compound & space group & case & functional & remark & result & observed \\
\hline
Ni$_{3}$Fe & P4/nmm & - & MS-B86bl & - & DOS within ~0.4 eV of E$_{F}$ 0.999 states/eV per atom; spin polarization near the Fermi level -63.82 %; maximum local spin moment 2.701 μB & Ni3Fe (Pm-3m): ordered moment = 2.97 μB (for Fe, neutron diffraction) \\
Ga7P3As3Sb & Imm2 & - & GGA-PBEsol & - & computed width of the largest electronic gap close to E$_{F}$ 0.503 eV; computed energy gap between occupied and unoccupied states 0.503 eV & - \\
Ba$_{2}$Nb$_{5}$O$_{9}$ & P4/mmm & - & PBEsol+DMFT & - & highest long-lived on-site d-electron moment in the paramagnetic (PM) phase 0.160 μB; maximum equal-time d-shell moment 1.552 μB & - \\
SnSSe & C2/c & - & HSE06+D3 & - & unit-cell edge length a 12.52 Å; b lattice parameter 7.459 Å; length of lattice vector c 6.458 Å; crystal density 5.062 g/cm^3; mean distance to the closest neighbouring atom 2.599 Å; lattice parameter β (conventional cell) 90.37 degrees & - \\
MoPd$_{5}$ & - & (10$\bar{1}$0) surface slab, t$_{film}$ ≈ 8 Å, surface ∥ parent {11-20}_hex, Ag replacing the outermost Pd & GGA-PBEsol & - & workfunction 4.57 eV & - \\
BeCdO2 & I-42d & (110) surface, 8.2 Å film & optB86b-vdW & doubtful: it includes the strain energy of another functional's geometry & specific surface energy 1.19 J m-2 & - \\
GaAl$_{4}$AsSb$_{4}$ & R3m & P at the Sb position ($\mathrm{P_{Sb}}$) (site 3 of 4), 1 of 28 replaced & OFR2 & - & computed energy gap between occupied and unoccupied states 0.000 eV & - \\
YRu$_{4}$As$_{6}$P$_{6}$ & R$\bar{3}$ & - & GGA-PBEsol & - & DOS within ~0.4 eV of E$_{F}$ 0.252 states/eV per atom; formation energy referenced to the Im$\bar{3}$ phases of YRu$_{4}$P$_{12}$ and YRu$_{4}$As$_{12}$ 28.91 meV per atom & - \\
Pd$_{9}$Ag$_{2}$Sn & P4/mmm & neutral antisite Sn on the Ag sublattice ($\mathrm{Sn_{Ag}}$), 24-site supercell, all Δμ = 0 relative to the elemental phases & r2SCAN+SOC & doubtful: it includes the strain energy of another functional's geometry & E$_{f}$ -1.78 eV & - \\
BeZn$_{3}$Te$_{2}$S$_{2}$ & Cmm2 & - & HSE06 & - & formation energy referenced to the P$\bar{4}$3m phases of BeZn$_{3}$Te$_{4}$ and BeZn$_{3}$S$_{4}$ 72.51 meV per atom & - \\
Ta$_{2}$Se & P4/nmm & - & rMS-RPBEl & - & DOS within ~0.2 eV of E$_{F}$ 0.635 states/eV per atom & - \\
Ti$_{4}$AuAsN$_{2}$ & P$\bar{6}$m2 & Ge at the As position ($\mathrm{Ge_{As}}$), 1 of 4 replaced & rMS-RPBEl & - & DOS within ~0.4 eV of E$_{F}$ 0.527 states/eV per atom & - \\